First-principles data

Crystal	Space group	Theory	V/N [Å³/atom]	expt.
scandium disilicate (Sc2Si2O7)	#2	DFT (r2SCAN)	10.9	Sc2Si2O7 (C2/m): volume 11.47 Å³/atom (diffraction)
Y2GaAlO6	#14	DFT (r2SCAN)	10.6	-
Ag15GaRhSn7Se8S16	#1	r2SCAN+rVV10	24.7	-
TiSnB2O3N2	P312	DFT (r2SCAN)	14.9	-
SrThW4Si4C2	#123	DFT (r2SCAN)	16.3	-
Ca5Bi2I4	#10	r2SCAN+rVV10	37.2	-
W3Al	#225	DFT (r2SCAN)	15.5	-
WAlGe	#153	DFT (r2SCAN)	14.9	-